According to GFN1-xTB (tight binding), ordered MoS$_{1.5}$Se$_{0.5}$ (Pmm2, #25) ((010) biaxial strain, ε = +1.2%) (remark: doubtful: it relaxed to a cell whose proportions differ from the given one's by over 8%) has an orientationally averaged effective hole mass (harmonic average) of 1.308 mₑ, a ΔE vs. the undeformed cell of 2.918 meV/atom and a mean biaxial stress (tension positive) of 2.059 GPa. At the PBE level, Al$_7$YN$_8$ (P3m1, #156) shows an orientationally averaged effective hole mass (harmonic average) of 1.093 mₑ. At the BLYP level, Ti4PdPt3Sn4 (P-43m) (+6.75% shear strain between [110] and [001]) shows an orientationally averaged effective hole mass (harmonic average) of 0.803 mₑ. At the r2SCAN+D3(BJ) level, SnSeS (P1, #1) ((001) biaxial strain, ε = +0.5%) shows an orientationally averaged effective hole mass (harmonic average) of 0.592 mₑ. At the PBEsol level, SnSi2C3 (P3m1) shows an orientationally averaged effective hole mass (harmonic average) of 0.490 mₑ. At the r2SCAN level, ordered Mg$_{0.75}$Cd$_{0.25}$O (Pm-3m, #221) ((111) biaxial strain, ε = -1%) (remark: doubtful) shows an orientationally averaged effective hole mass (harmonic average) of 0.724 mₑ. At the r2SCAN level, Ga$_4$PAs$_2$Sb (Pm, #6) (remark: doubtful) shows an orientationally averaged effective hole mass (harmonic average) of 0.084 mₑ. At the PW91 level, Sr2ZrSnO6 (I4/m) (+2% biaxial strain in the (110) plane) (remark: doubtful) shows an orientationally averaged effective hole mass (harmonic average) of 2.106 mₑ. At the GFN1-xTB (tight binding) level, MoWS$_3$Se (Cm, #8) (remark: doubtful) shows an orientationally averaged effective hole mass (harmonic average) of 1.500 mₑ. According to r2SCAN+D3(BJ), InSbSe$_3$ (R3m, #160) has an orientationally averaged effective hole mass (harmonic average) of 0.515 mₑ. At the r2SCAN level, Zn$_5$CdSTe$_5$ (P3m1, #156) shows an orientationally averaged effective hole mass (harmonic average) of 0.353 mₑ, a G$_H$ of 21.80 GPa, an E$_{Hill}$ of 57.08 GPa, a single-crystal elastic constant C11 of 78.21 GPa and a single-crystal elastic constant C12 of 36.91 GPa. At the PBE level, YScAlN3 (P3m1) shows an orientationally averaged effective hole mass (harmonic average) of 0.430 mₑ. According to PBE, an ultrathin sheet of LuLaGeI$_2$ has an orientationally averaged effective hole mass (harmonic average) of 0.459 mₑ. According to PBEsol, NbTaLiAgO$_6$ (R3, #146) (remark: doubtful) has an orientationally averaged effective hole mass (harmonic average) of 1.847 mₑ. At the r2SCAN level, Li$_5$F$_3$Cl$_2$ (R-3m, #166) (pressurized to 6 GPa) shows an orientationally averaged effective hole mass (harmonic average) of 0.810 mₑ. At the AM05 level, barium monoferrite (Fe$_2$BaS$_4$) (+2.4% equibiaxial strain in (001), other strain components zero) shows an orientationally averaged effective hole mass (harmonic average) of 2.126 mₑ and a largest local spin magnetic moment μ$_{spin}$ of 2.726 Bohr magnetons. At the r2SCAN level, Li$_2$Na$_2$OTe (R3m, #160) (remark: doubtful) shows an orientationally averaged effective hole mass (harmonic average) of 0.569 mₑ. At the PBE level, RuLa$_2$LiO$_6$ (P2$_1$/c, #14) shows an orientationally averaged effective hole mass (harmonic average) of 2.267 mₑ and a largest local spin magnetic moment μ$_{spin}$ of 1.482 Bohr magnetons. In experiments on it, the ordered moment is 2.2 μB (powder, for Ru, neutron diffraction). According to PBEsol, Cd$_6$S$_5$Se (P3m1, #156) (+1.6% equibiaxial strain in (10-10), other strain components zero) has an orientationally averaged effective hole mass (harmonic average) of 0.333 mₑ, a ΔE vs. the undeformed cell of 4.675 meV/atom and a mean biaxial stress (tension positive) of 2.004 GPa. According to PBE, ZrHfGe$_2$O$_8$ (P-4m2, #115) has an orientationally averaged effective hole mass (harmonic average) of 1.643 mₑ. At the PBE level, GaPb$_2$SbO$_6$ (P4/mmm, #123) (remark: doubtful) shows an orientationally averaged effective hole mass (harmonic average) of 0.917 mₑ. At the PBEsol level, Mg2CdZn2O5 (R3m) shows an orientationally averaged effective hole mass (harmonic average) of 0.692 mₑ. At the GFN1-xTB (tight binding) level, ordered MoS$_{1.25}$Se$_{0.75}$ (P3m1, #156) ((0001) biaxial strain, ε = -1.2%) (remark: doubtful: it relaxed to a cell whose proportions differ from the given one's by over 8%) shows an orientationally averaged effective hole mass (harmonic average) of 1.109 mₑ, a ΔE vs. the undeformed cell of 2.960 meV/atom and a mean biaxial stress (tension positive) of -2.160 GPa. According to r2SCAN, Ti$_3$Hf$_3$N$_4$O$_6$ (Cm, #8) (+2.4% equibiaxial strain in (001), other strain components zero) (remark: doubtful) has an orientationally averaged effective hole mass (harmonic average) of 1.639 mₑ and a ΔE vs. the undeformed cell of 20.78 meV/atom. At the MS2 level, Ge3Si3N8 (P31c) shows an orientationally averaged effective hole mass (harmonic average) of 1.390 mₑ. At the MS2 level, SnSiGe2O8 (C2/m) (C2/m order with 33% unlike pairs) shows an orientationally averaged effective hole mass (harmonic average) of 1.404 mₑ. According to LDA, ordered Ti$_{0.5}$Zr$_{0.5}$O$_2$ (R-3m, #166) has an orientationally averaged effective hole mass (harmonic average) of 0.727 mₑ. At the PBE level, LiNaB$_2$O$_4$ (I-4, #82) (pressurized to 4.5 GPa) (remark: doubtful) shows an orientationally averaged effective hole mass (harmonic average) of 3.284 mₑ. According to PBE+U, MnHgTe$_2$ (Cm, #8) (remark: doubtful: the gap is so narrow that the bands may be inverted) has an orientationally averaged effective hole mass (harmonic average) of 0.113 mₑ. According to PBE, Mg4ZnSe5 (I4/m) (remark: doubtful) has an orientationally averaged effective hole mass (harmonic average) of 0.644 mₑ. At the PBE level, TaScSn$_2$O$_6$ (P4/mmm, #123) (remark: doubtful) shows an orientationally averaged effective hole mass (harmonic average) of 0.415 mₑ. According to PBE, SnAl$_6$ZnN$_8$ (Pm, #6) (-1.5% strain applied along the [010] axis) has an orientationally averaged effective hole mass (harmonic average) of 0.714 mₑ, a ΔE vs. the undeformed cell of 2.272 meV/atom and a tension-positive uniaxial stress of -4.209 GPa.